When a Zr2Ag2Al(101) slab (P4/mbm) is calculated with DFT-r2SCAN, the surface formation energy is 1.48 J m-2. Measurements on CaIrO3 (Cmcm) find a bulk modulus of 180.2 GPa (powder, in situ x-ray diffraction under pressure). We ran DFT-r2SCAN on CaIrO3 (P21/c) and found that its K0 is 172 GPa. We ran DFT-r2SCAN on RbLiHfS3 (Cmcm) and found that its electronic dielectric permittivity εel (r2SCAN meta-GGA) is 5.29. We ran DFT-r2SCAN on MgZr16CdC8Te6 (Pm) and found that its E_f is -0.92 eV/atom. We ran r²SCAN+rVV10 on TcTe7S4O27F (P1) (remark: the magnetic order is undecided) and found that its max. atomic moment is 2.25 Bohr magnetons, its μ0M is 0.08 T and its FM stabilisation energy against the most favourable competing order is 0.0 meV per magnetic atom. When CaSb2Te4 (R-3m) is calculated with r²SCAN+rVV10, the exfoliation energy per unit area is 18.9 meV/Å^2. When K2Ba5F12 (P1) is calculated with r²SCAN+rVV10, the total magnetic moment per atom is 0.00 μB per atom. We ran DFT-r2SCAN on PdAuO2 (Pmmm) and found that its K0 is 161 GPa. When the (001) surface of Ti12Al7Si17 (Amm2) (slab: large) is calculated with RPBE, the E_ads(H) from RPBE is 0.08 eV. When the (312) surface of TiCoZn2 (I4/mmm) is calculated with DFT-r2SCAN, the WF is 4.18 eV. When a Ti2Mo2Ru(110) slab (I4/mmm) is calculated with DFT-r2SCAN, the WF is 4.48 eV. When Sc4Nb4F27 (P-1) is calculated with DFT-r2SCAN (remark: the magnetic order is undecided), the max. atomic moment is 0.77 Bohr magnetons, the μ0M is 0.02 T and the FM stabilisation energy against the most favourable competing order is -0.7 meV per magnetic atom. Experimentally, Pt3Al (P4/mbm) has a formation enthalpy of -280 kJ/mol, or -0.7255 eV/atom (quoted from the de Boer 1988 and Pretorius 1991 compilations). We ran DFT-r2SCAN on tetragonal Pt3Al (P4/mbm) and found that its E_f is -0.74 eV/atom. When Mn(AsF6)2 (R-3) is calculated with r²SCAN+U+rVV10, the V/N is 12.3 Å3/atom. When Na2Zn11S12 (P-4m2) is calculated with r²SCAN+rVV10, the surface energy weighted by Wulff facet area fractions is 0.57 J m-2, the Wulff area ratio A_{hkl}/A_total for the dominant form is 55 %, the particle flatness (Wulff model) is 1.8, the elongation of the Wulff polyhedron is 1 and the energy of formation of a 5 nm nanocrystal is -0.899 eV/atom. When vacancy-ordered double perovskite Cs2TeCl6 (Fm-3m) is calculated with DFT-r2SCAN, the E_f is -1.53 eV/atom. We ran a learned potential (on structures that it relaxed and DFT didn't) on GeSiO4 (P3_121) (ion: H, by: interstitial, directions: 1) and found that its MLFF-predicted migration energy Em of H_i along the easiest route is 0.29 eV. When the (001) surface of Cr2VBO6 (P21/c) is calculated with DFT-r2SCAN, the surface formation energy is 1.54 J m-2. When Ca3MgIr4Ge12 (Pm-3n) is calculated with DFT-r2SCAN, the E_f is -0.44 eV/atom. When KLi8Ba15Sc8Si16 (P1) is calculated with r²SCAN+rVV10, the average energy of a set of vacancies is 1.54 eV. When a BiInS3(001) slab (Pm) is calculated with r²SCAN+rVV10, the surface formation energy is 0.16 J m-2. We ran DFT-HSE06 on SrAg2O2 (I4_1/amd) and found that its computed energy band gap is 2.66 eV. We ran DFT-HSE06 on Te4S2O13 (Pm) and found that its computed smallest direct gap is 4.39 eV. When a Co2NiGe3(031) slab (Pnma) (slab: large) is calculated with DFT-r2SCAN, the r²SCAN ΔE_ads(Cl) is -0.99 eV. We ran DFT-r2SCAN on Fe2Pd7 (Fmmm) and found that its V/N is 14.5 Å3/atom. We ran r²SCAN+U on MgMnV2O8 (C2/m) and found that its D_calc is 3.68 g/cc and its energy relative to the most stable decomposition products is 20 meV/atom. We ran DFT-r2SCAN on Ti24Ge5N21 (R3m) and found that its total magnetic moment per atom is 0.00 μB per atom. We ran DFT-r2SCAN on a Ti10Hg7N6(0001) slab (P-6m2) and found that its surface formation energy is 0.34 J m-2. We ran r²SCAN+rVV10 on a neutral O vacancy in Na2LiBiO4 (P2/c) (O-rich) and found that its ΔEf is 2.16 eV. When a Ni3B(121) slab (Pnma) (no spin) is calculated with r²SCAN+rVV10, the surface formation energy is 2.97 J m-2. When a Mg(OH)F(0001) slab (P-3m1) (against: CdTe) is calculated with HSE06, as a correction to r²SCAN+rVV10, the HSE06 depth of the valence band maximum below the vacuum level is 9.67 eV and the electron affinity (EA) from the HSE06 hybrid functional is 2.52 eV. We ran DFT-r2SCAN on a K3HgInTeS3(10-1) slab (P2_1/c) and found that its surface formation energy is 0.20 J m-2.